Simulation summary

RuWO5 (space group Amm2) was studied in CHGNet 0.3.0 (machine-learned potential), where its atomic volume equals 13.5 Å3/atom.

Within r²SCAN, ordered Al0.625In0.125Ga0.25P0.75As0.25 (space group P1) is found to have a ΔE_f of -0.60 eV per atom.

Within MS2, Rb2CO3 (10-11) (space group P63/mcm) (6.1 Å thin film) is found to have a CBM depth below vacuum of 0.61 eV.

Within PBE+D3(BJ), a sheet of Bi2Te3 (space group R-3m) (1L) is found to have a CBM depth below vacuum of 4.31 eV. When Bi2Te3 (R-3m) is measured, the electron affinity is 5.2 eV.

Within rSCAN, the (11-20) surface of GaAlN2 (space group R-3m) (7.3 Å film) (remark: doubtful: it includes the strain energy of another functional's geometry) is found to have a surface energy of 2.76 J m-2.

Cd2Mg3ZnO6 (space group Cm) was studied in GGA-PBE, where its effective mass of electrons equals 0.24 m0.

Neutral antisite Ti on the Ta sublattice (TiTa) in TaTiSi4 (space group F222) (36-atom simulation cell, with respect to the elemental phases) was studied in SevenNet-l3i5 (machine-learned potential), where its E_f equals -0.36 eV.

Within r²SCAN, ordered Ga0.5Al0.5Sb0.75As0.25 (space group Fmm2) (remark: doubtful: it includes the strain energy of another functional's geometry) is found to have a ΔE_f of -0.31 eV per atom.

Within GGA-PBE, Mn2AlB2 MAB phase (space group Cmmm) is found to have a DOS within ~0.4 eV of E_F of 0.576 states/eV per atom, an electron spin polarization in an energy window around E_F of 21.31 % and a largest atomic spin magnetic moment of 0.405 μB. Experiment gives it an ordered moment of 0.71 μB (for Mn, 1.6 K, neutron powder diffraction).

ordered Ba0.5Sr0.5TiO3 (space group Fm-3m) was studied in PET-OMAD-S (machine-learned potential) (remark: doubtful: the cell and its end members may not have kept one structure), where its alloy formation enthalpy from the I4/mcm parent compounds SrTiO3 and BaTiO3 equals 6.867 meV per atom.

VTaB4 (space group Immm) was studied in PET-OMAD-S (machine-learned potential), where its bulk modulus B equals 259 GPa.

PtNiGe (space group Pmmn) was studied in r²SCAN, where its DOS within ~0.2 eV of E_F equals 0.466 states/eV per atom.

A neutral H interstitial defect (H_i) in W (32-atom supercell) was studied in GGA-PBE, where its DOS within ~0.4 eV of E_F equals 0.507 states/eV per atom.

Within GGA-PBE, the (11-20) surface of SnGe2SeTe2 (space group P3m1) (8.4 Å film) is found to have a computed E_g^dir of 0.672 eV.

Within r²SCAN, NbTi3ZrN5 (space group I4mm) is found to have a cell length a of 3.086 Å and a unit cell dimension c of 21.81 Å.

The (100) surface of β-tin-type InSb (space group I-4m2) (11.6 Å film) was studied in PW91, where its surface energy equals 0.27 J m-2.